With PET-MAD-S 1.6 (machine-learned potential), we obtain for a sheet of TaSnSe4 a lowest Γ-point phonon frequency excluding acoustic modes (imaginary reported as negative) of -44.25 cm⁻¹.

With rev-vdW-DF2, we obtain for rhombohedral cadmium chloride (#166) ([1-100], [0001] shear strain component = +1.5%) a calculated E_gap of 3.24 eV. When unstrained CdCl2 (R-3m) is measured, the band gap is 6.4 eV (single crystal, near-normal-incidence reflectance).

With DFT-r2SCAN, we obtain for cubic Fe3RhN (#221) (remark: doubtful) a volume per atom of 11.3 Å^3/atom.

Calculations on rhombohedral Fe4Ni (#166) with MACE-MPA-0 (machine-learned potential) yield a lowest Γ-point phonon frequency excluding acoustic modes (imaginary reported as negative) of 169.7 cm⁻¹.